Computed values

antiperovskite La3InO (space group Pm-3m)
functional: r²SCAN+rVV10
elongation of the equilibrium crystal shape: 1
flatness of the Wulff construction: 1
dominant facet family's share of the equilibrium crystal shape (ECS) area: 43 %
average surface energy γ_avg of the Wulff particle: 1.149 J m⁻²
5 nm particle formation energy: -1.391 eV atom⁻¹
particle sphericity from the Wulff construction: 0.95

ordered AgGaSe₁.₅S₀.₅(110) slab (space group No. 5)
functional: DFT-r2SCAN
surface energy: 0.4 J m⁻²

BaMg₇Cd₁₆Se₁₆S₈ (space group No. 6)
functional: HSEsol
volume per atom: 27 Å³/atom

Hf₅Re₄Cu (space group No. 123)
functional: DFT-r2SCAN
compression modulus: 189 GPa

Ni₁₆GeP₅ (space group No. 2)
functional: DFT-r2SCAN
volume per atom: 11 Å³/atom

NbV₅C₃(021) slab (space group No. 12)
functional: r²SCAN+rVV10
surface energy: 3.2 J m⁻²

Cu3Au4Al (space group I4/mmm), (114) surface
functional: DFT-r2SCAN
work function Φ: 4.9 eV

Ag₂ZrTeO₆ (space group No. 148)
functional: DFT-HSE06
volume per atom: 12 Å³/atom

LiCaSb (space group F-43m)
functional: r²SCAN+rVV10
elastic shear modulus: 29 GPa
elastic modulus: 69 GPa

Ni₄Al₃Si(110) slab (space group No. 229)
functional: RPBE
Cl adsorption energy (RPBE): -0.739 eV

Cu₂ZnSnTe₃Se (space group No. 8)
functional: DFT-r2SCAN
heat of formation: -0.3 eV atom⁻¹

Y₂Te₃ (space group No. 70)
functional: DFT-r2SCAN
elastic shear modulus: 22 GPa
elastic modulus: 54 GPa

RhSi₂₉N₄₀(001) slab (space group No. 6)
functional: DFT-r2SCAN
remark: may be polar
surface energy: 2.5 J m⁻²

Ta₁₈CdGe₁₁(31-1) slab (space group No. 5)
functional: DFT-r2SCAN
surface energy: 1.8 J m⁻²

ScInSn (space group No. 63)
functional: DFT-r2SCAN
heat of formation: -0.5 eV atom⁻¹

Ru4Rh3 (space group P63/m)
functional: DFT-r2SCAN
elastic shear modulus: 159 GPa
elastic modulus: 407 GPa

Ba₈ScZr₇O₂₄ (space group No. 221)
functional: r²SCAN0
volume per atom: 15 Å³/atom

RbSmO2 (space group R-3m)
functional: DFT-r2SCAN
volume per atom: 18 Å³/atom
experiment: volume 18.23 Å³/atom (diffraction)

CuBC₄N₄(221) slab (space group No. 215)
functional: r²SCAN+rVV10
remark: perhaps lowered by a distortion
surface energy: 0.4 J m⁻²

IrGe₂(111) slab (space group No. 225)
functional: DFT-r2SCAN
Ead (intact H₂O, r2SCAN): -0.16 eV

Hf₅TaC₄ (space group No. 12), isolated H solute atom
functional: DFT-r2SCAN
C-site substitutional solution enthalpy of H: -0.91 eV
heat of solution of hydrogen on the carbon sublattice at the solubility limit: 0.12 eV
ΔV per H-for-C substitution: -0.7 Å^3

hcp La, no spin
functional: DFT-r2SCAN
heat of formation: 0.0 eV atom⁻¹

D019 ZrNi₃ (space group No. 194)
functional: DFT-r2SCAN
elastic shear modulus: 77 GPa
elastic modulus: 204 GPa

Ba15Zr4Ti12SnO48 (space group Cm)
functional: HSEsol
heat of formation: -3.3 eV atom⁻¹

Sm2Co15Ga2 (space group R-3m), (0001) surface
functional: DFT-r2SCAN
surface energy: 1.9 J m⁻²

Y₅Sn₃ (space group No. 193)
functional: r²SCAN+rVV10
remark: the magnetic order is undecided
total magnetic moment per atom: 0.0 Bohr magnetons per atom

NbTe₅(010) slab (space group No. 63)
functional: RPBE
H adsorption energy (RPBE): 0.89 eV
Cl adsorption energy (RPBE): 0.30 eV
ΔE_H* − ΔE_Cl* (RPBE): 0.59 eV

ordered Cd₀.₂₅Zn₀.₇₅Te(110) slab (space group No. 215)
functional: r²SCAN+rVV10
semilocal ionization energy: 5.42 eV
electron affinity χ from a semilocal functional: 3.85 eV

B2CS (space group P-4m2)
functional: r²SCAN+rVV10
total magnetic moment per atom: 0.0 Bohr magnetons per atom

BaSrInSbO₆(100) slab (space group No. 216)
functional: DFT-r2SCAN
remark: may be polar
surface energy: 1.2 J m⁻²

ordered Cd₀.₂Zn₀.₈Te₀.₈S₀.₂ (space group No. 44)
functional: r²SCAN+rVV10
compression modulus: 54 GPa

CdZnS2 (space group P-4m2)
functional: DFT-HSE06
computed energy band gap: 2.6 eV